Computed values

HfTaS2Se2 (C2/m, no. 12) by HSE06+D3(BJ) → density of states within about 0.2 eV of the Fermi level 0.303 states/eV per atom
VPd3 (Pm-3m) by HISS → density of states within about 0.4 eV of the Fermi level 0.561 states/eV per atom, spin polarisation near the Fermi level -17.98 %, largest spin moment on one atom 2.497 μB
Zr3S (Cmcm, no. 63) by PET-MAD-S 1.6 (machine-learned potential) (remark: without LO-TO splitting) → top optical phonon 290 cm-1
Ta4Nb5Rh (P4/mmm, no. 123) by r2SCAN → calculated band gap 0.0 eV
MgZn2O3 (P-3m1, no. 164) by r2SCAN+D3(BJ)-ATM → calculated band gap 2.7 eV; vs measured: MgZn2O3 (alloy, P63mc): band gap = 3.99 eV (film, optical transmission)
HfZr2MoC4 (C2/m, no. 12) by PBEsol (remark: without LO-TO splitting) → top optical phonon 684 cm-1
Cu7GaAl4 (001) (P-1, no. 2), 6.3 Å film by r2SCAN → work function 4.6 eV
ordered AlP0.5As0.5 (R3m, no. 160), neutral V(As) center (site 4 of 4), 48-atom cell, from the pure elements by optB88-vdW (remark: doubtful: it includes the strain energy of another functional's geometry) → defect formation energy 3.6 eV
CaLaPd2As2 (P-3m1), neutral Pd vacancy, 24-atom cell, from the pure elements by r2SCAN+SOC → defect formation energy 1.1 eV
FeIn3 (P42/mnm, no. 136) by PBEsol → calculated band gap 0.2 eV
Sc3SiC (Pm-3m, no. 221) by HSE06 → Poisson's ratio (Hill average) 0.172
LaAu5 (P6/mmm, no. 191), Ba(La) center, 1 in 6 by r2SCAN+SOC (remark: doubtful: it includes the strain energy of another functional's geometry) → substitution energy 0.2 eV
Ba2ZnGa3Al4 (C222, no. 21), Li(Ga) center (5-fold site), 1 in 9 by HSE06 → density of states within about 0.4 eV of the Fermi level 0.289 states/eV per atom
KZrTe2 (R3m, no. 160) by MS0 (remark: doubtful: it includes the strain energy of another functional's geometry) → energy of formation -1.0 eV/atom
Rb2AgCl7 (C2/m), neutral Rb vacancy, 40-atom cell by DD-RSH-CAM → calculated widest gap near the Fermi level 1.949 eV, net spin moment of the cell 1 μB, largest spin moment on one atom 0.111 μB
Mg5NiRh5P (P1), far pair by AM05 → density of states within about 0.4 eV of the Fermi level 0.330 states/eV per atom